GGA-PBEsol gives orthorhombic aluminum tungstate (remark: the highest of several in any direction) an ωLO(Γ) of 1040 cm-1.

revPBE gives Bi2Hg3S2Cl8 (C2/m, monoclinic) a V/N of 31.1 Å³ per atom. Experiment gives it a volume of 26.40 Å³/atom (293 K, diffraction).

revTPSS gives pyrite iron disulfide (Pa-3, cubic) a bulk elastic modulus of 161 GPa. When it is measured, the bulk modulus is 143 GPa (pyrite, from measured single-crystal elastic constants).

BLYP gives Ba3InS4Cl (I4/mcm, tetragonal) an a-axis lattice constant of 8.644 Å and a lattice constant c of 14.812 Å. When it is measured, a = 8.361, c = 14.381 Å (296 K, diffraction).

rVV10 gives zinc-blende gallium nitride (F-43m, cubic) a TO(Γ) frequency of 510 cm-1. Experiment gives it a zone-centre TO phonon of 553 cm⁻¹ (3C, zero-pressure value of linear fit, Raman under pressure).

r²SCAN0 gives antifluorite Mg2Ge (Fm-3m) a bulk elastic modulus of 58 GPa. As measured, Mg2Ge (Fm-3m) has a bulk modulus of 54.6 GPa (Voigt average from measured stiffnesses).

BEEF-vdW, with its ensemble's spread predicts that farringtonite Mg3(PO4)2 (P21/c) has a ΔEf of -2.65 eV atom⁻¹. In the lab, it shows a formation enthalpy of -3780.7 kJ/mol, or -3.0141 eV/atom (farringtonite, 298 K).

GGA-PBE gives GdAlO3 perovskite (Pnma) a local spin moment on Gd of 6.80 μB. As measured, it has an ordered moment of 6.1 μB (for Gd, below 0.83 of the Néel temperature, neutron diffraction).